| Compound | Symmetry | System | experimental value | Functional | Remark | Mean atomic volume [A^3/atom] |
|---|---|---|---|---|---|---|
| cubic perovskite HgCsF3 | - | - | volume = 19.09 Å³/atom (diffraction) | PBE+SOC | - | 20 |
| 1T-SnSe2 | - | uniaxial strain ε = +1.5% along [1-100] | unstrained SnSe2 (P-3m1): volume = 25.64 Å³/atom (diffraction) | PBE+D3(BJ) | - | 26 |
| InSbNi2O6 | R3, No. 146 | - | - | PBE+U | - | 11 |
| HfO2 | Pca21 | +2% uniaxial strain along [100] | unstrained HfO2 (P21/c): volume = 11.53 Å³/atom (diffraction) | DFT (PBE) | - | 11 |
| β-MoGe2 | I4/mmm | +1% biaxial strain in the (001) plane | unstrained MoGe2 (Pnma): volume = 15.65 Å³/atom (diffraction) | DFT (PBE) | - | 16 |
| GaAlAsBi | R3m, No. 160 | (11-20) in-plane biaxial strain of -0.5% | - | DFT-LDA | - | 26 |
| CuIr | P4/mmm, No. 123 | - | - | DFT (PBE) | - | 13 |
| TiCl3 | P-31m, No. 162 | - | TiCl3 (R-3): volume = 24.04 Å³/atom (diffraction) | vdW-DF-C09 | - | 22 |
| LiO4I | I4_1/a, No. 88 | - | LiO4I (P21/c): volume = 14.40 Å³/atom (diffraction) | DFT (PBE) | - | 15 |
| BaSrRu2O6 | P4/mmm | -3% biaxial strain in the (001) plane | - | DFT (PBE) | - | 12 |
| Ga3Al2Sb2As3 | Imm2 | - | - | DFT (PBE) | - | 26 |
| Ta2GeC | P3m1, No. 156 | - | - | DFT (PBE) | - | 17 |
| CoVB2 | I-4m2, No. 119 | external pressure of 7.5 GPa | - | DFT (PBEsol) | - | 8 |
| β-V2Mn2O7 | - | uniaxial strain ε = -1.5% along [100] | unstrained V2Mn2O7 (C2/m): volume = 12.85 Å³/atom (diffraction) | SevenNet-0 (machine-learned potential) | - | 13 |
| B2NAs | P-4m2, No. 115 | - | - | DFT (PBEsol) | - | 9 |
| Ta2Mo3Co3 | Amm2 | at 6 GPa | - | EAM (force field) | - | 14 |
| WNbS3Se | P3m1, No. 156 | (0001) in-plane biaxial strain of -0.8% | - | PBE+D3(BJ) | - | 18 |
| Bi5Sb3 | R3m, No. 160 | external pressure of 4.5 GPa | - | DFT-LDA | - | 30 |
| MgCuO2 | P4mm | - | - | DFT-LDA | doubtful: it relaxed to a cell whose proportions differ from the given one's by over 8% | 11 |
| Co13Nd3B2 | P6/mmm, No. 191 | - | volume = 13.35 Å³/atom (diffraction) | DFT (PBE) | - | 13 |
| Cu2Sc | I4/mmm, No. 139 | (001) in-plane biaxial strain of +1.6% | - | r2SCAN meta-GGA | - | 15 |
| antiperovskite InLu3N | - | - | volume = 20.39 Å³/atom (diffraction) | r2SCAN meta-GGA | - | 20 |
| Ni6PdIrSi8 | Pm, No. 6 | - | - | DFT (PBEsol) | - | 13 |
| TiTaS2Se2 | C2/m, No. 12 | - | - | DFT-LDA | - | 19 |